{"compound": "NaMnF4", "space_group": "P21/c", "experimental value": "volume = 12.81 Å³/atom (diffraction)", "method": "DFT (r2SCAN)", "average volume per atom [Å3/atom]": 12.0}